{"formula": "double perovskite Ba₂YBiO₆", "xc": "DFT (r2SCAN)", "net spin moment [μB/atom]": 0.0}
{"formula": "YbPtInGa", "sg": "Pnma", "case": "(001) surface", "xc": "RPBE", "remark": "on (001), next to Ga and Yb", "RPBE activation energy for H₂ dissociation from the gas phase [eV]": 0.36, "RPBE transition-state energy for H₂ dissociation [eV]": 0.36}
{"formula": "Ca₂Ge", "sg": "Pnma", "xc": "DFT (r2SCAN)", "mass density [g cm⁻³]": 3.04, "E_hull (compound itself excluded from the hull) [meV per atom]": -74, "cohesive energy (E_coh) [eV per atom]": 3.41}
{"formula": "Cu2ReCl6", "sg": "R-3", "xc": "r²SCAN+rVV10", "bulk modulus K [GPa]": 28}
{"formula": "Li₂SrSiO₄", "sg": "P3₁21", "xc": "r²SCAN+U ΔSCF", "Stokes shift ΔS for Ce³⁺ ions [eV]": 0.29}
{"formula": "In₂Ti₄N₃", "sg": "P-3m1", "xc": "DFT (r2SCAN)", "mass density [g cm⁻³]": 6.54, "E_hull (compound itself excluded from the hull) [meV per atom]": 55, "cohesive energy (E_coh) [eV per atom]": 5.57, "electronic density of states at the Fermi level N(EF) [per eV per atom]": 0.44}
{"formula": "ZnBe₂N₂", "sg": "R-3m", "xc": "DFT (r2SCAN)", "cell volume per atom [A^3/atom]": 9}
{"formula": "RbNiO₂", "sg": "I-42d", "xc": "r²SCAN+U", "net spin moment [μB/atom]": 0.0}
{"formula": "Ti₃N(10-12)", "sg": "P6₃/mmc", "xc": "DFT (r2SCAN)", "surface energy γ [J/m2]": 2.2}
{"formula": "Sr3Pt2", "sg": "R-3", "case": "(10-10) surface", "xc": "DFT (r2SCAN)", "electron work function [eV]": 2.7}
{"formula": "SnHPO3", "sg": "P-3", "xc": "hybrid DFT (HSE06)", "calculated energy band gap [eV]": 3.7}
{"formula": "wurtzite AlN", "xc": "hybrid DFT (HSE06)", "net spin moment [μB/atom]": 0.0}
{"formula": "ZrGa", "sg": "I4₁/amd", "xc": "revTPSS", "formation energy [eV per atom]": -0.7}
{"formula": "CsLaY₂F₁₀(101)", "sg": "I4/mmm", "xc": "band alignment in G0W0 (on r²SCAN's bands)", "ionisation energy of the most stable surface (G₀W₀) [eV]": 11.11, "G0W0 electron affinity of the most stable surface [eV]": -0.58}
{"formula": "Hf₈In₄N₅(0001)", "sg": "R-3m", "xc": "DFT (r2SCAN)", "adsorption energy of intact H₂O (r²SCAN) [eV]": -0.26}
{"formula": "Sc2AsP", "sg": "P63/mmc", "case": "(10-10) surface", "xc": "DFT (r2SCAN)", "surface energy γ [J/m2]": 1.1}
{"formula": "Cu₇ZnTa₇TcN₁₆(120)", "sg": "C2/m", "xc": "DFT (r2SCAN)", "surface energy γ [J/m2]": 1.1}
{"formula": "rutile ZnF2", "sg": "P42/mnm", "xc": "DFT (r2SCAN)", "calculated energy band gap [eV]": 4.3, "measured": "band gap 7.0 eV"}
{"formula": "Zn₂PI(110)", "sg": "I-42d", "xc": "DFT (r2SCAN)", "surface energy γ [J/m2]": 0.4}
{"formula": "Ra₅Hg₃Sb", "sg": "I4/mmm", "xc": "r²SCAN+D4", "net spin moment [μB/atom]": 0.0}
{"formula": "BaPtO3", "sg": "P63/mmc", "xc": "TASK", "calculated offset of the lowest direct gap above the band gap from the TASK meta-GGA [eV]": 0.00}
{"formula": "Ca7H12Cl2", "sg": "P-6", "xc": "DFT (r2SCAN)", "bulk modulus K [GPa]": 49}
{"formula": "Pd₂Hg₂Al", "sg": "Cmmm", "xc": "DFT (r2SCAN)", "cell volume per atom [A^3/atom]": 18}
{"formula": "hexagonal graphite (C)", "xc": "r²SCAN+D4", "net spin moment [μB/atom]": 0.0}
{"formula": "Ta₃Ru", "sg": "Pm-3n", "xc": "DFT (r2SCAN)", "formation energy [eV per atom]": -0.3}
{"formula": "calcite-type InBO₃", "sg": "R-3c", "case": "face: (1 0 4), atoms: as cut", "xc": "a search for surface states (r²SCAN)", "calculated combined extension of occupied and unoccupied surface states into the gap [eV]": 1.01, "calculated energy by which filled surface states extend into the bandgap [eV]": 0.46, "calculated band gap narrowing due to unoccupied surface states [eV]": 0.55}
{"formula": "Cs₂O", "sg": "I4/m", "xc": "hybrid DFT (HSE06)", "calculated smallest direct band-gap energy Eg,dir [eV]": 1.51, "calculated Eg^SOC [eV]": 1.15, "measured": "Cs2O (R-3m): smallest direct gap 2.2 eV (powder, 4.2 K, optical absorption), band gap 2.0 eV"}
{"formula": "PbGd15O24", "sg": "P1", "xc": "DFT (r2SCAN)", "remark": "the magnetic order is undecided", "magnetisation μ0M [T]": 0.39}
{"formula": "Ga₆SnO₁₀F₂(201)", "sg": "C2/m", "xc": "r²SCAN+rVV10", "semi-local DFT electron affinity (EA) [eV]": 5.97, "semi-local DFT ionization potential (IP) [eV]": 8.57}
{"formula": "LuY₅ZrN₆F₂", "sg": "R3m", "xc": "r²SCAN+rVV10", "mass density [g cm⁻³]": 6.71, "cohesive energy (E_coh) [eV per atom]": 6.62, "electronic density of states at the Fermi level N(EF) [per eV per atom]": 0.179}
{"formula": "CaIn₂Se₄", "sg": "Pnma", "xc": "HSE06+D3", "calculated energy band gap [eV]": 1.6}
{"formula": "Li₂MgSiTe₃Se", "sg": "Cm", "xc": "hybrid DFT (HSE06)", "calculated energy band gap [eV]": 2.2}